Calculated properties

| Formula | Space group | Case | expt. | Functional | Remark | Result |
|---|---|---|---|---|---|---|
| Fr2VOF5 | I4mm, no. 107 | (100) surface, 6.3 Å thick film | - | r²SCAN+rVV10 | - | electron affinity 4.2 eV |
| CoAl5 | P-3m1, no. 164 | - | - | EAM (force field) | - | bulk modulus 76 GPa |
| B19 TiAu | Pmma | - | TiAu (Pm-3m): volume 17.23 Å³/atom (diffraction) | PBEsol | - | volume 16 Å³ per atom |
| V2MoFe | Fm-3m, no. 225 | - | - | HISS+SOC | doubtful | mean Fermi velocity 3.043 10⁵ m/s |
| Ca4N2Se | Cmcm, no. 63 | Se-site Br (BrSe), site fraction 1/4 | - | DD-RSH-CAM | - | theoretical widest gap near the Fermi level 0.840 eV; theoretical gap between filled and empty levels 0.000 eV |
| CrRuIrGa | F-43m, no. 216 | (110) surface, 8.4 Å thick film | - | LDA | not the ground state | density of states within about 0.2 eV of the Fermi level 1.079 states/eV per atom; spin polarisation near the Fermi level 49.54 %; largest spin moment on one atom 2.281 μB |
| K2SrZn2S4 | C2/m, no. 12 | (010) surface, 4.0 Å thick film | - | HSE06 | - | theoretical smallest direct gap 3.431 eV |
| strontium peroxide (SrO2) | Cmcm, no. 63 | Sr-site Ce (CeSr), site fraction 1/12 | - | B3PW91 | - | theoretical gap between filled and empty levels 2.788 eV; net spin moment of the cell 2 μB; largest spin moment on one atom 0.594 μB |
| In3O4 | I41/amd, no. 141 | In-site Zn (ZnIn) (4-fold site), site fraction 1/12 | - | r2SCAN | - | lattice constant a 6.504 Å; lattice constant c 9.205 Å; mean distance from the doped site to its 4 nearest neighbours 2.073 Å; change in volume per atom -2.659 % |
| MgGa2 | Fd-3m, no. 227 | neutral missing Mg atom (VMg), 48-atom supercell, Ga-rich conditions | - | HSE06 | doubtful: it includes the strain energy of another functional's geometry | formation energy 0.5 eV |
| ordered AlP0.5As0.5 | I-42d, no. 122 | (110) surface, 5.9 Å thick film | - | MACE-MPA-0 (machine-learned potential) | - | surface energy 0.7 J/m² |
| SrAg2Zn | R-3m, no. 166 | (11-20) surface, 6.8 Å thick film | - | BEEF-vdW | - | work function 3.7 eV |
| Ca2BiF | P21/c, no. 14 | (100) surface, 8.8 Å thick film | - | PBEsol | - | electron affinity 2.3 eV |
| Ti5In4 | I4/mmm | (110) surface, 7.1 Å film | - | PBEsol | - | work function 4.3 eV |
| Zr3FeN | Cmcm, no. 63 | (110) surface, 9.3 Å thick film | - | r2SCAN | - | surface energy 2.1 J/m² |
| TaMo3S7Te | P3m1, no. 156 | neutral missing S atom (VS) (site 1 of 7), 36-atom supercell, referenced to the pure elements | - | optB88-vdW | doubtful: it includes the strain energy of another functional's geometry | formation energy 3.4 eV |
| Pt4NiAg | P4/mmm, no. 123 | (101) surface, 10.7 Å thick film | - | r2SCAN | - | work function 5.0 eV |
| CaLa2SbN | P4/mmm | neutral Ca vacancy, 30-atom cell, from the pure elements | - | PBEsol | - | formation energy 0.4 eV |
| Cr4BiSe8 | R-3m, no. 166 | - | - | PBEsol+DMFT | - | largest lasting moment of a d shell in the paramagnet 3.268 μB; largest instantaneous moment of a d shell 3.491 μB |
| NaCl-type cerium monoxide | - | (001) surface, 12.3 Å thick film | - | SCAN+rVV10 | - | work function 2.7 eV |
| Co4Al3SiGe4 | I-42m, no. 121 | - | - | PBEsol | - | theoretical band gap 0.0 eV |
| Au3Cu | - | thin (0001)-oriented layer, t_film ≈ 12 Å, surface ∥ parent {0001}_hex, Pd replacing the outermost Au | - | PBEsol | - | density of states within about 0.2 eV of the Fermi level 0.438 states/eV per atom |
| Zr3GaN | Cmcm, no. 63 | (110) surface, 9.7 Å thick film | - | PBEsol | - | density of states within about 0.2 eV of the Fermi level 0.874 states/eV per atom |
| Zr5RhZn4 | P4/mmm | - | - | PBEsol | - | elastic constant C33 153.9 GPa; elastic constant C44 47.05 GPa; Poisson's ratio (Hill average) 0.364; longitudinal speed of sound in a polycrystal 4.820 km/s; transverse speed of sound in a polycrystal 2.228 km/s; elastic Debye temperature 286.6 K |
| La5Ag4Al | P4/mmm, no. 123 | (110) surface, 10.6 Å thick film | - | LDA | - | density of states within about 0.2 eV of the Fermi level 1.125 states/eV per atom |
| In2PBi | I-42d, no. 122 | (110) surface, 4.5 Å thick film | - | HSE06 | - | ionization energy 5.2 eV |
| Tl3OAt | P63/mmc, no. 194 | (11-20) surface, 10.8 Å thick film | - | EV93 | - | ionization energy 4.3 eV |
| Ga6NP5 | C222 | neutral P interstitial, 24-atom cell, from the pure elements | - | PBEsol | - | formation energy 2.6 eV |
| BaHfWN4 | P21/m | (110) surface, 7.9 Å film | - | HSE06 | - | electron affinity 1.5 eV |
| CdHgSSe | Pmn21 | neutral S-on-Se antisite, 32-atom cell, from the pure elements | - | r²SCAN+D3(BJ)-ATM | doubtful: it includes the strain energy of another functional's geometry | formation energy -0.1 eV |
| V2Mn3Al | P4/mmm, no. 123 | - | - | MACE-MPA-0 (machine-learned potential) | - | elastic constant C44 90.17 GPa; Poisson's ratio (Hill average) 0.281; longitudinal speed of sound in a polycrystal 7.192 km/s; transverse speed of sound in a polycrystal 3.967 km/s; elastic Debye temperature 570.9 K |
| Sr5Cu3 | Fmmm, no. 69 | Cu-site Pd (PdCu) (8-fold site), site fraction 1/12 | - | WC | - | density of states within about 0.4 eV of the Fermi level 0.657 states/eV per atom |